DFT results

wurtzite silicon carbide / Tersoff (force field) / V/N: 10 Å³ per atom; vs lab value: volume 10.34 Å³/atom (diffraction)
ordered ZnSe₀.₅Te₀.₅ (R3m), +2% biaxial strain in the (0001) plane / r²SCAN / εzz (z normal to the (0001) plane): -1.151 %
Pd₃Mg₂Sb (P-3m1) / HSE / V/N: 17 Å³ per atom
ordered MgCl₁.₅Br₀.₅ (Pmm2) / HSE06+D3(BJ) / wavenumber of the lowest-lying optical phonon at the Brillouin zone centre (negative if imaginary): 49.88 cm^-1